| Crystal | Space group | System | Functional | Remark | Result | observed |
|---|---|---|---|---|---|---|
| Ba3As2Sb | P-62m | -3.6% biaxial strain in the (10-10) plane, other dimensions held | DFT-HSE06 | - | nearest-neighbor distance averaged over all atoms 2.967 Å; min. As–1NN distance 2.549 Å; maximum first-shell bond length around arsenic 2.549 Å | - |
| orthorhombic hafnium triselenide | Cmcm, orthorhombic | under biaxial strain of -0.5% in the (010) plane | rev-vdW-DF2 | - | density of electronic states g(E) within roughly 0.2 eV on either side of the Fermi level 0.159 states/eV per atom; strain energy Es 0.588 meV/atom; average in-plane stress (tensile positive) -0.574 GPa | - |
| tetragonal Na2MgGeS4 | I-42m, tetragonal | - | PET-MAD-S 1.6 (machine-learned potential) | - | lowest optical-branch frequency at the BZ center (negative for an imaginary mode) 70.47 cm-1 | - |
| hexagonal Rh4Co5Ni | P-6m2, hexagonal | - | DFT (LDA) | - | net magnetization 0.55 μB per atom | - |
| Cr3Si-type V3Pt | - | under biaxial strain of -1% in the (001) plane | DFT-r2SCAN | - | average volume per atom 13.5 Å^3/atom | unstrained V3Pt (Pm-3n): volume = 13.89 Å³/atom (diffraction) |
| rhombohedral NaScSn2O6 | R3, rhombohedral | - | DFT-HSE06 | - | CBM effective mass 0.38 m_0 | - |
| tetragonal MoCrW | P-4m2, tetragonal | - | PET-OMat-S (machine-learned potential) | - | B0 240 GPa | - |
| tetragonal MgNbCo4Ga2 | P4/mmm, tetragonal | - | DFT-r2SCAN | doubtful: two programs disagree under PBEsol | optical constant k at λ = 589 nm 2.887 | - |
| Bi3S4 | R-3m | +0.8% biaxial strain in the (0001) plane | rVV10 | - | density of electronic states g(E) within roughly 0.2 eV on either side of the Fermi level 0.357 states/eV per atom; strain energy Es 0.736 meV/atom; average in-plane stress (tensile positive) 0.669 GPa | - |
| orthorhombic CoPdNi3 | Imm2, orthorhombic | -1.2% [001] uniaxial strain | DFT-r2SCAN | - | net magnetization 0.88 μB per atom | - |
| trigonal sodium chromium disulfide | P-3m1, trigonal | constrained to the NaRhS2 lattice | DFT-r2SCAN | - | Hill shear modulus 45.17 GPa; isotropic Young's modulus in the Voigt–Reuss–Hill (VRH) scheme 111.4 GPa; elastic modulus C11 143.7 GPa; elastic modulus C12 41.19 GPa; elastic modulus C13 34.30 GPa; elastic modulus C33 121.8 GPa | - |
| orthorhombic TaMn2B | Cmcm, orthorhombic | - | MACE-MPA-0 (machine-learned potential) | - | Debye temperature (elastic) 512.1 K | - |
| triclinic C7H3ClN2O2 | P-1, triclinic | +0.8% [010] uniaxial strain | r²SCAN+D3(BJ) | - | average volume per atom 12.2 Å^3/atom | unstrained C7H3ClN2O2 (P-1): volume = 12.91 Å³/atom (294 K, diffraction) |
| tetragonal Fe4Al3Ge | P4/mmm, tetragonal | - | DFT-PBEsol | - | net magnetization 0.22 μB per atom | - |
| orthorhombic Mo2Co3Si4 | Imm2, orthorhombic | - | mBEEF | - | density of electronic states g(E) within roughly 0.2 eV on either side of the Fermi level 0.732 states/eV per atom | - |
| triclinic ordered InAs0.4P0.4Sb0.2 | P1, triclinic | P1 chemical order, 56% hetero-pairs | MACE-MPA-0 (machine-learned potential) | - | heat of formation -0.21 eV/atom | - |